LaMnO3Rb (space group #12) by DFT-r2SCAN => maximum spin magnetic moment on a single atom 4.310 μ_B
YNiFeO4 (space group P-1) by DFT-r2SCAN => maximum spin magnetic moment on a single atom 4.010 μ_B
manganese telluride (space group #194), ε_biax = -1% in the (0001) plane by DFT-PBE => maximum spin magnetic moment on a single atom 4.492 μ_B, E_strained − E_unstrained 1.412 meV per atom, half-trace of the in-plane stress tensor (compression negative) -0.896 GPa; vs measured: MnTe (P63/mmc): ordered moment = 4.62 μB (for Mn, at 2 K, by neutron diffraction, on a single crystal)
B4Hg3Ni3O12 (space group #146) by PBE+U => maximum spin magnetic moment on a single atom 1.810 μ_B
CdMn3Se4 (space group P-3m1), at 1.5 GPa by RPBE => maximum spin magnetic moment on a single atom 4.188 μ_B
CrF6K2Mg (space group #139), under 10 GPa by LDA+U => maximum spin magnetic moment on a single atom 3.050 μ_B
ClNV (space group #65), under 6 GPa by DFT-HSE06 => maximum spin magnetic moment on a single atom 1.136 μ_B
MnP-type FeP (space group Pnma) by DFT-PBE => maximum spin magnetic moment on a single atom 0.623 μ_B; vs measured: ordered moment = 0.41 μB (MnP type, for Fe, double helix)